Experimentally, SnSe (Fm-3m) has a volume of 27.27 Å³/atom (diffraction). When α-tin selenide (#62) is calculated with rev-vdW-DF2, the volume is 27.4 Å³/atom.

As measured, CsSbF6 (R-3) has a volume of 18.62 Å³/atom (diffraction). When CsSbF6 (R-3) is calculated with revPBE+D3, the volume is 19.2 Å³/atom.